Simulation summary

compound; symmetry; functional; remark; volume per atom [Å³/atom]; observed
CrB-type yttrium monosilicide; -; HSEsol; -; 21.1; -
PdTe2 (palladium ditelluride); P-3m1; revTPSS; -; 24.3; volume = 23.90 Å³/atom (113 K, diffraction)
Magnéli phase tetratitanium heptaoxide; -; HSE06+D3; -; 10.4; volume = 10.59 Å³/atom (diffraction)
Yb; Fm-3m; OFR2; -; 33.2; Yb (P63/mmc): volume = 41.63 Å³/atom (diffraction)
rock-salt calcium monosulfide; Fm-3m; PBEsol; -; 22.3; volume = 23.03 Å³/atom (diffraction)
pyrite-type PtSb2; Pa-3; PBEsol; -; 22.5; volume = 22.28 Å³/atom (diffraction)
IrS2; Pnma; SCAN; -; 16.6; volume = 16.54 Å³/atom (diffraction)
rock-salt vanadium(II) oxide; Fm-3m; vdW-DF3-opt2; -; 9.3; volume = 8.57 Å³/atom (diffraction)
L21 GaHfNi2; -; r2SCANh; -; 13.6; volume = 13.81 Å³/atom (diffraction)
BaV2O8Se; Pnma; rev-vdW-DF2; -; 14.1; volume = 14.02 Å³/atom (296 K, diffraction)
NaCl-type ytterbium(II) selenide; -; r2SCAN+rVV10, at 300 K with vibrations; -; 24.5; volume = 22.67 Å³/atom (diffraction)
Nb2Mn4O9; P-3c1; PBE+D3; D3 may have made this false; 11.6; volume = 11.77 Å³/atom (diffraction)
K2Si2O5; Cc; HSE06+D3; -; 14.8; volume = 15.15 Å³/atom (150 K, diffraction)
rock-salt gadolinium(III) nitride; -; PBE; -; 15.5; volume = 15.62 Å³/atom (diffraction)
AlNaGe; P4/nmm; rVV10; -; 21.8; volume = 21.46 Å³/atom (diffraction)
spinel mercury chromium selenide; -; LDA; -; 21.1; -
VRu2Ge; Fm-3m; LAK; -; 13.8; -
Cd4As2Br3; Pa-3; vdW-DF3-opt2; -; 28.4; volume = 27.95 Å³/atom (150 K, diffraction)
KAsSe2; Cc; PBE; -; 34.3; KAsSe2 (P1): volume = 30.79 Å³/atom (diffraction)
chiolite Al3Na5F14; -; AM05; -; 12.1; volume = 11.63 Å³/atom (diffraction)
SnVRh2; I4/mmm; r2SCANh; -; 15.2; volume = 15.04 Å³/atom (diffraction)
C15b Ni5Zr; -; MS2; -; 12.2; -
olivine cadmium orthogermanate; -; r2SCAN0; -; 13.5; volume = 13.54 Å³/atom (diffraction)
chalcopyrite manganese germanium diarsenide; -; r2SCANh; -; 23.6; -